crystal & symmetry & system & functional & remark & result & measured \\
\hline
tetragonal Mg$_{3}$PdCu$_{8}$ & P-4m2 & neutral Cu vacancy (VCu) (12-fold site), 24-atom cell, chemical potentials of the pure elements & PET-OMat-S (machine-learned potential) & - & formation energy E$_{f}$ 0.91 eV & - \\
rock-salt BaTe & Fm-3m & - & PET-OMat-S+D3(BJ) (machine-learned potential) & - & atomic volume 42.8 A^3/atom & volume = 42.62 Å³/atom (diffraction) \\
tetragonal KNaPdH$_{4}$ & I-4m2 & - & PBEsol & - & calculated density 2.615 g/cm^3; mean nearest-neighbour distance 1.939 Å; a-axis length 5.533 Å; cell length c 7.159 Å; average distance from Na to its 8 nearest neighbors 2.669 Å; average distance from K to its 8 nearest neighbors 2.669 Å & - \\
trigonal Mg$_{3}$Zn$_{2}$CdS$_{3}$Se$_{3}$ & P31m & - & r2SCAN+D3(BJ)-ATM & - & atomic volume 23.4 A^3/atom & - \\
BaSrHf2O6 & P4/mmm & - & PBEsol & - & a-axis length 5.858 Å; cell length c 4.140 Å; calculated density 7.923 g/cm^3; mean nearest-neighbour distance 2.241 Å; average distance from Hf to its 6 nearest neighbors 2.071 Å & - \\
tetragonal cadmium (Cd) & I4/mmm & (101) surface, d$_{slab}$ = 13.9 Å & PBEsol & - & surface formation energy 0.73 J m⁻² & Cd (phase not stated): mean surface energy = 0.67 J/m² (573 K) \\
Zr3Ta2C5 & R-3m & - & PBE & - & a-axis length 3.254 Å; cell length c 40.01 Å; calculated density 9.446 g/cm^3; mean nearest-neighbour distance 2.284 Å; smallest interatomic separation 2.256 Å & - \\
monoclinic SrMgO$_{4}$ & P2$_{1}$/c & - & PBEsol & - & formation energy from the elements -1.81 eV/atom & - \\
tetragonal ordered Hf$_{0.5}$Zr$_{0.5}$N & P4/mmm & substitutional Na on the Hf site (NaHf), 1-in-8 replacement & PET-OMAD-S (machine-learned potential) & - & ΔE$_{sub}$ 2.33 eV & - \\
FeMg3S8 & R-3 & N substituting for S (next to 1 S), 12.5% N & r2SCAN & doubtful: the moment doesn't fit the electron count, so bands are partly filled on this k-mesh & calculated HOMO-LUMO energy gap ΔE$_{HL}$ 0.000 eV & - \\
2H-silicon & - & - & r2SCAN & - & atomic volume 20.1 A^3/atom & Si (Fd-3m): volume = 20.02 Å³/atom (diffraction) \\
In5Ga3P4Sb4 & Pm & - & MACE-MPA-0 (machine-learned potential) & - & formation energy from the elements -0.16 eV/atom & - \\
MgZnO2 & - & (110) film, about 8 Å thick ({100} on the underlying cubic axes), with Sn for the outermost Zn & HSE06@PBE & - & calculated band gap 2.98 eV & - \\
Ga2AlAs3 & P3m1 & neutral Al vacancy, 54-atom cell & PBE & - & mean outward relaxation of the nearest neighbours around the defect -0.167 Å; largest host-atom relaxation distance 0.283 Å & - \\
rhombohedral BiSbSe$_{3}$ & R3m & nanosheet, 2-layer stack & HSE06@PBE & - & calculated band gap 0.65 eV & - \\
C15 NbCr$_{2}$ & - & substitutional Ti on the Nb site (TiNb), 1-in-8 replacement & r2SCAN+rVV10 & - & average DOS within approximately ±0.4 eV of the Fermi level 0.843 states/eV per atom & - \\
cubic ZrCoBi & F-43m & (110) surface, d$_{slab}$ = 8.7 Å & PBEsol & - & E$_{vac}$ − E$_{CBM}$ 3.86 eV & - \\
orthorhombic YAlPAs & Pmm2 & substitutional Te on the P site (TeP), 1-in-8 replacement & LDA & doubtful: it includes the strain energy of another functional's geometry & ΔE$_{sub}$ 0.13 eV & - \\
AlBN2 & P3m1 & (11-20) surface, 7.2 Å film & PW91 & - & ionisation energy 4.98 eV & - \\
face-centered cubic cobalt & - & (001) surface, d$_{slab}$ = 5.3 Å & PBE & - & average DOS within approximately ±0.2 eV of the Fermi level 1.534 states/eV per atom; spin polarization P close to the Fermi level -80.05 %; maximum local spin moment 1.903 μ_B & - \\
orthorhombic ordered In$_{0.75}$Ga$_{0.25}$P & Amm2 & - & HSE06 & - & calculated band gap 1.49 eV & In0.75Ga0.25P (P63mc): band gap = 1.6 eV (nanostructure, 10 K, photoluminescence assigned to band-to-band emission) \\
tetragonal Sr$_{2}$TiMnO$_{6}$ & I4/m & neutral Mn on the Ti site (MnTi), 40-atom cell, chemical potentials of the pure elements & LDA & - & formation energy E$_{f}$ 5.29 eV & - \\
α-zirconium monosilicide & Pnma & (001) surface, d$_{slab}$ = 5.3 Å & PBEsol & - & mean nearest-neighbour distance 2.554 Å; film thickness measured between the outermost atomic centers 4.180 Å; smallest interatomic separation 2.409 Å & - \\
Zr3Au4Pb2 & P-62m & - & PBEsol & - & formation energy from the elements -0.30 eV/atom & - \\
TaWSi4 & Cmmm & Nb substituting for Ta, 1 in 6 & r2SCAN & - & average DOS within approximately ±0.4 eV of the Fermi level 0.236 states/eV per atom & - \\
trigonal In$_{3}$GaSe$_{3}$S & P3m1 & substitutional Si on the Ga site (SiGa), 1-in-4 replacement & RPBE+D3 & doubtful & total spin moment per cell 0.275 μ_B; maximum local spin moment 0.027 μ_B & - \\
hexagonal TaNb$_{5}$N$_{6}$ & P-6 & - & PBEsol & - & formation energy from the elements -1.35 eV/atom & - \\
rhombohedral lithium bismuthate (LiBiO$_{3}$) & R-3c & (11-20) surface, d$_{slab}$ = 8.1 Å & PBEsol & - & mean nearest-neighbour distance 1.968 Å; film thickness measured between the outermost atomic centers 7.305 Å; smallest interatomic separation 1.864 Å & - \\
1T-TiSe2 & P-3m1 & sheet, 1 layer & rSCAN & - & electron work function 5.48 eV & - \\
antiferrodistortive strontium titanate & - & substitutional N on the O site (NO) (6-fold site), dopant: N, 16.7% & LDA & - & a-axis length 5.451 Å; cell length c 7.849 Å; avg. dopant–NN distance (2 neighbors) 1.973 Å; atomic volume change ΔΩ/Ω$_{0}$ 1.874 % & - \\
fcc strontium & - & (001) surface, d$_{slab}$ = 9.0 Å & HSE06 & - & calculated band gap 0.00 eV & bulk Sr (fcc, Fm-3m): band gap = 0 eV (a metal, no gap) \\
monoclinic Ga$_{3}$AlAs$_{2}$Bi$_{2}$ & Cm & (010) surface, d$_{slab}$ = 6.5 Å & PBE & - & ionisation energy 4.64 eV & - \\